Simulation summary

GaAs grown at 1000 °C and anion share 0.58 with Be and Sb doping concentrations of 10^19 and 10^20.7 cm⁻³ by r2SCAN => log₁₀ of the valence-band hole concentration in cm⁻³ 19.00, log₁₀ of the concentration of compensating charges in cm⁻³ 15.07, solid solubility as log10(atoms/cm³) 20.90, chemical-potential supersaturation -0.141 eV
RbKSi2H6 in Pm by r2SCAN+U ΔSCF estimate => estimated E_CBM − E_5d for Eu²⁺ 0.95 eV
AlOCl in Pmmn, (001) surface by band alignment in G0W0 (on r2SCAN's bands) => G₀W₀ ionisation potential (IP) 10.24 eV, depth of the G0W0 conduction band minimum below the vacuum level at the most stable surface 1.24 eV
RbIO3 in I-43m by DFT (r2SCAN) (remark: no self-trapped carrier was found) => hole self-trapping energy 0.00 eV
rock-salt BaS by evGW0 => calculated band gap 3.97 eV; vs experimental value: band gap 3.81 eV (an indirect gap, at an unstated temperature)
(10-11) Os surface in P63/mmc by DFT (PBE) => surface energy σ 3.47 J/m²
(331) Hf2ReCu surface in Fm-3m by r2SCAN+rVV10 => surface energy σ 2.52 J/m²
KAu3Sn3 in Pmmn, (011) surface by DFT (r2SCAN) => E_vac − E_F 3.12 eV
Gd2O2ClF in Amm2 by DFT (r2SCAN) => calculated direct band gap 4.68 eV
VNiPt6 in Pm by DFT (r2SCAN) => mass density 18.20 g/cm^3, formation energy ΔE_cp relative to the most competing phases 63 meV atom⁻¹, E_coh 5.69 eV atom⁻¹, DOS at the Fermi level 0.81 per eV per atom
elpasolite Rb2NaYF6 by DFT (r2SCAN) => calculated band gap 7.60 eV
CdInIO6 in P321 by HSE06+D3, of the electrons alone, at long wavelengths => refractive index 1.902, birefringence Δn 0.051
CsBaPd4As4 in P4/mmm by DFT (r2SCAN) => mass density 6.81 g/cm^3, E_coh 3.71 eV atom⁻¹, DOS at the Fermi level 0.649 per eV per atom
Zn2HfTiN4 in Pm by HSE06+D3 => enthalpy of formation -1.05 eV atom⁻¹
TlPb2O2Cl3 in C2/m by r2SCAN+rVV10 => calculated band gap 2.31 eV
cubic Laves phase LaAl2 in Fd-3m by DFT (r2SCAN) => mass density 4.78 g/cm^3, formation energy ΔE_cp relative to the most competing phases -62 meV atom⁻¹, E_coh 4.25 eV atom⁻¹, DOS at the Fermi level 0.61 per eV per atom; vs experimental value: density 4.74 g/cm³ (X-ray density)